Calculated properties

HSE06 hybrid DFT predicts that HfAgScSe4 [#74] has a calculated minimum direct energy gap of 1.121 eV and a hole conductivity effective mass (directional harmonic mean) of 0.320 m_0. AM05 predicts that FeO [P63mc] (on the lattice of CoO) has a magnetic moment per atom of 1.56 μ_B/atom. vdW-DF3-opt2 predicts that GaV [#63] has an electronic DOS in a window of about ±0.2 eV centered on the Fermi energy of 0.589 states/eV per atom and an average vF of 2.864 10⁵ m/s. HSE06 hybrid DFT predicts that ZnCd5S2Te4 [#8] (+3% biaxial strain in the (001) plane) has a longest Zn bond length in the first coordination shell of 2.391 Å and a perpendicular strain ε⊥ along the (001) normal of -2.220 %. r2SCAN meta-GGA predicts that Au2YMg [#38] has a calculated density of 9.623 g/cm3, an average nearest-neighbour interatomic distance of 2.867 Å, a cell parameter a of 4.365 Å, a lattice parameter b of 3.771 Å, a c lattice constant of 10.63 Å and a minimum pair distance r_min around Au sites of 2.855 Å. r2SCAN+D4 gives C4H8N10S8 [#2] an average volume per atom of 13.5 A^3/atom. MACE-MPA-0 (machine-learned potential) gives Co4SrBaC4 [#97] (remark: without LO-TO splitting) a maximum zone-center phonon frequency (no LO-TO splitting) of 864 cm^-1. TASK predicts that α-silver gallate [#166] (remark: doubtful) has a hole conductivity effective mass (directional harmonic mean) of 0.739 m_0. MACE-MPA-0 (machine-learned potential) predicts that Lu2ZnGe2 [Immm] (on the lattice of Lu2ZnSi2) has a GH of 64.09 GPa, an aggregate Young's modulus Y (VRH) of 162.5 GPa, a νH of 0.268, a polycrystalline longitudinal sound velocity of 4.539 km s⁻¹, a polycrystalline transverse sound velocity of 2.557 km s⁻¹ and a θD from elastic constants of 317.4 K. r2SCAN meta-GGA gives Nb12Li7S24 [#2] (remark: without LO-TO splitting) a maximum zone-center phonon frequency (no LO-TO splitting) of 410 cm^-1. N12 gives dimorphite (tetraarsenic trisulfide) (at 1 GPa) an electron band mass of 0.96 m_0. DFT-LDA predicts that RhPd7 [Fm-3m] has an electronic DOS in a window of about ±0.2 eV centered on the Fermi energy of 1.869 states/eV per atom. DFT (PBEsol) gives SnCu4Sb [#99] a bulk modulus of 109 GPa. r2SCAN meta-GGA gives Ag3Ta2 [#139] (on the lattice of Ta2Cu3) an electronic DOS in a window of about ±0.2 eV centered on the Fermi energy of 0.624 states/eV per atom. MACE-MPA-0 (machine-learned potential) predicts that CsPrCdSe3 [Cmcm] has a formation energy per atom of -1.38 eV per atom. r2SCAN meta-GGA gives Ni7PtMnFe3 [#47] a formation energy per atom of -0.18 eV per atom. HSE06 hybrid DFT gives PdAu5 [#123] an average volume per atom of 17.1 A^3/atom. r2SCAN+D3(BJ)-ATM gives SnAlRu3Y [#194] an average volume per atom of 18.0 A^3/atom. r2SCAN meta-GGA predicts that scheelite-type BaWO4 [I41/a] (started as C2/c) has a νH of 0.319, a polycrystalline longitudinal sound velocity of 3.946 km s⁻¹, a polycrystalline transverse sound velocity of 2.033 km s⁻¹ and a θD from elastic constants of 264.3 K. rVV10 predicts that C4H3FeO4P [#9] (remark: doubtful) has an electron band mass of 3.20 m_0. DFT-LDA predicts that O [P42/mnm] (at 3 GPa) has a max. atomic spin moment ms of 0.625 μ_B. HSE06 hybrid DFT predicts that RbAg2AuS2 [C2/c] has a calculated density of 5.031 g/cm3, an average nearest-neighbour interatomic distance of 2.572 Å, a cell parameter a of 10.27 Å, a lattice parameter b of 6.046 Å, a c lattice constant of 11.96 Å and a β (conventional cell) of 90.56 degrees. DFT (PBEsol) gives akimotoite (magnesium metasilicate) [#148] (-1.5% biaxial strain in the (11-20) plane) an average volume per atom of 8.6 A^3/atom. Measurements on unstrained MgSiO3 (R-3) find a volume of 8.75 Å³/atom (diffraction). mTASK predicts that ScAl2Ga2N5 [I-4m2] (-1% biaxial strain in the (001) plane) has a calculated minimum direct energy gap of 3.696 eV. HSE06 hybrid DFT gives Al4NPAs2 [#156] a calculated energy band gap of 0.53 eV. r2SCAN meta-GGA predicts that Pb2HfCaO6 [#216] has an energy at which optical absorption first reaches 10 per micrometre of 4.046 eV, a 589 nm reflectivity of 16.49 %, a refractive index at a wavelength of 589 nm of 2.368, an extinction coefficient k at 589 nm of 0.000, a refractive index at a wavelength of 193 nm of 2.056 and an extinction coefficient k at 193 nm of 1.198. DFT (PBEsol) gives Ga5FeEr [#123] a magnetic moment per atom of 0.38 μ_B/atom. DFT (PBEsol) gives calcium titanium trioxide [#127] an average volume per atom of 11.1 A^3/atom. Experiment gives CaTiO3 (Pnma) a volume of 11.18 Å³/atom (diffraction). DFT (PBEsol) gives Cr2V5Mn [#139] (on the lattice of TiV5Cr2) an electronic DOS in a window of about ±0.2 eV centered on the Fermi energy of 1.144 states/eV per atom, an aggregate Young's modulus Y (VRH) of 116.9 GPa, an elastic constant C11 of 310.1 GPa, an elastic constant C12 of 116.2 GPa, an elastic constant C13 of 113.3 GPa and an elastic constant C33 of 311.8 GPa. vdW-DF3-opt2 gives PbSrGe2O6 [#225] a calculated energy band gap of 0.00 eV. rVV10 predicts that 2H-vanadium(IV) telluride has an electronic DOS in a window of about ±0.2 eV centered on the Fermi energy of 0.339 states/eV per atom, a spin polarization ratio near the Fermi energy of -41.23 % and a max. atomic spin moment ms of 0.978 μ_B. r2SCAN meta-GGA predicts that Ti8W [#139] has an average volume per atom of 17.0 A^3/atom.